Computed values

Task: estimate the DFT-PBE result for ordered Zr0.5Ti0.5Se2 (space group No. 4).
Answer: first-shell ⟨d⟩ at the Se site 2.705 Å

Task: estimate the PW91 result for rock-salt TiN (space group Fm-3m).
Answer: volume per atom 9.6 Å³ per atom
Experimentally, TiN (Fm-3m) has a volume of 9.49 Å³/atom (diffraction).

Task: estimate the DFT-PBE result for ordered Mg0.5Zn0.5O (space group No. 166) ((0001) biaxial strain, ε = -1%) (remark: without LO-TO splitting).
Answer: top zone-centre optical mode 539 cm^-1

Task: estimate the MACE-MPA-0 (machine-learned potential) result for HfNb3O8 (space group No. 47).
Answer: lowest Γ-point phonon frequency excluding acoustic modes (imaginary reported as negative) 33.03 cm^-1

Task: estimate the DFT (LDA) result for GeSiN2O (space group No. 4) ((100) biaxial strain, ε = +2%).
Answer: E(ε) − E(0) 7.126 meV per atom and mean in-plane stress (negative in compression) 4.584 GPa

Q: What does DFT-PBE give for an atomically thin sheet of MoS2?
A: The enthalpy of formation is -0.97 eV atom⁻¹.

Q: What does PET-MAD-S 1.6 (machine-learned potential) give for C3Si (space group No. 156)?
A: The enthalpy of formation is 0.40 eV atom⁻¹.

Q: What does DFT-r2SCAN give for Zr2InC MAX phase (space group No. 194) ((0001) biaxial strain, ε = -3%)?
A: The lattice strain Δd/d0 of the (0001) planes is 1.637 %.